DFT results

When tetragonal Fr5HF4 (space group I4/m) is calculated with GGA-PBEsol, the minimum optical phonon frequency ω_min at the Γ point (imaginary modes negative) is 37.32 cm⁻¹, the average high-frequency dielectric constant is 2.859, the directionally averaged long-wavelength refractive index is 1.691 and the Δn (ne − no) is 0.015. When cubic BaAu4Sb (space group F-43m) is calculated with HSE, the average DOS within approximately ±0.2 eV of the Fermi level is 0.295 states/eV per atom. We ran PET-OMat-S (machine-learned potential) on PtAuIn2 (space group P-3m1) and found that its elastic constant C44 is 24.69 GPa and its ν_VRH is 0.361. We ran LDA (VWN) on MnGaSn (space group I4mm) (+1% biaxial strain in the (001) plane) and found that its average DOS within approximately ±0.4 eV of the Fermi level is 0.748 states/eV per atom and its largest on-site spin moment is 3.177 Bohr magnetons. When tetragonal SrCd3Ga (space group I4mm) is calculated with r²SCAN+D3(BJ), the mean atomic volume is 24.5 Å³/atom. We ran r²SCAN on CaRhSi (space group P4/nmm) and found that its ρλ along the c-axis is 20.09 10⁻¹⁶ Ω m². We ran HSE12s on trigonal Pt2ZnGa2 (space group P-3m1) and found that its calculated Eg is 0.00 eV. We ran PET-OMat-S+D3(BJ) (machine-learned potential) on orthorhombic TiNiGe (space group Pnma) (+1.5% biaxial strain in the (001) plane, other dimensions held) and found that its minimum optical phonon frequency ω_min at the Γ point (imaginary modes negative) is 103.5 cm⁻¹. We ran r²SCAN on Na3LiSe2 (space group P-4m2) and found that its theoretical density is 2.693 g/cc, its average nearest-neighbor distance is 2.845 Å, its a-axis lattice constant is 4.670 Å, its lattice constant c is 6.612 Å and its mean distance d_avg of the 8 nearest atoms from the Se site is 2.861 Å. We ran PET-MAD-S 1.6 (machine-learned potential) on trigonal BGa3P3Sb (space group P3m1) and found that its mean atomic volume is 19.8 Å³/atom. We ran MACE-MPA-0 (machine-learned potential) on tetragonal CdPbSb2 (space group I-42d) and found that its formation energy from the elements is 0.08 eV/atom. When rhombohedral MgHg3SeTe3 (space group R3m) (-1.6% biaxial strain in the (0001) plane) is calculated with GGA-PBEsol, the E_strain is 3.898 meV per atom and the mean in-plane stress σ∥ (positive = tensile) is -1.200 GPa. When trigonal Ni2AlSi2 (space group P-3m1) is calculated with HISS, the average DOS within approximately ±0.2 eV of the Fermi level is 0.185 states/eV per atom. When trigonal Mo2MnS2Se4 (space group P3m1) is calculated with r²SCAN (remark: not the ground state; doubtful: it includes the strain energy of another functional's geometry), the formation energy from the elements is -0.68 eV/atom. We ran r²SCAN+D3(BJ)-ATM on Fr2LuAgBr6 (space group Fm-3m) (-1.5% uniaxial strain along [110]) and found that its mean atomic volume is 34.5 Å³/atom. When monoclinic BeInAlTe2Se2 (space group C2) is calculated with rVV10 (remark: doubtful: it includes the strain energy of another functional's geometry), the formation energy from the elements is -0.50 eV/atom. We ran LDA on trigonal Pb3SSe2 (space group P-3m1) (remark: without LO-TO splitting) and found that its top zone-centre optical mode is 205 cm⁻¹. When tetragonal MgWRh2 (space group P4/mmm) is calculated with HSE (remark: without LO-TO splitting), the top zone-centre optical mode is 292 cm⁻¹. We ran LDA on rhombohedral ordered GaP0.2Sb0.8 (space group R3m) (on the lattice of In5PSb4) and found that its average DOS within approximately ±0.2 eV of the Fermi level is 0.078 states/eV per atom. We ran HSE on monoclinic Mg2Hg2Se3S (space group Pm) and found that its highest phonon frequency at q = 0 for the cell used in the calculation is 332.2 cm⁻¹ and its mixing energy relative to MgHgSe2 and MgHgS2 in the Pmn21 structure is 14.94 meV per atom. When monoclinic Au2HgGeS2Se2 (space group C2) is calculated with r²SCAN0, the mean atomic volume is 27.2 Å³/atom. When δ-TiCu (space group P4/mmm) is calculated with r²SCAN, the a-axis lattice constant is 2.712 Å, the lattice constant c is 3.804 Å, the theoretical density is 6.611 g/cc, the average nearest-neighbor distance is 2.701 Å and the average distance from Cu to its 12 nearest neighbors is 2.705 Å. Measurements on it find a = 3.14, c = 2.856 Å (diffraction). Measurements on TiCu (amorphous) find a density of 6.25 g/cm³. When Na2PtI4Br2 (space group P-1) is calculated with HSE06+D3(BJ), the K0 is 18 GPa. When rhombohedral Cd7S4Te3 (space group R3m) is calculated with GGA-PBEsol (remark: without LO-TO splitting), the top zone-centre optical mode is 285 cm⁻¹.